Simulation summary

Compound, Space group, System, Functional, V/N [Å³/atom], expt.
LaTiCu2Ga, I-4m2, -, r2SCAN+SOC, 18.6, -
SrCa2F6, P-31m, -, PET-MAD-S 1.6+D3(BJ) (machine-learned potential), 16.7, -
Zn4SSe3, R3m, -, Stillinger-Weber (force field), 22.1, -
ScAlN2, R3m, -2% biaxial strain in the (11-20) plane, CHGNet 0.3.0 (machine-learned potential), 12.3, -
HfPd2, I4/mmm, -, DFT (PBEsol), 16.5, -
Mo5RhAl2, P-4m2, -, DFT (PBEsol), 14.8, -
TaSi, Pnma, -0.5% uniaxial strain along [001], OFR2, 15.0, -
Co7Ga, Fm-3m, -, DFT (PBEsol), 10.7, -
Hg2Zn3S2Te3, Imm2, -, PBEsol+U, 26.2, -
Zr6NiGa2, P-62m, at 2 GPa, optB88-vdW, 19.5, -
WV3C4, Pmm2, -, DFT (r2SCAN), 9.5, -
rhombohedral perovskite PrNiO3, -, -, PET-OMat-S (machine-learned potential), 11.5, PrNiO3 (Pnma): volume = 11.11 Å³/atom (diffraction)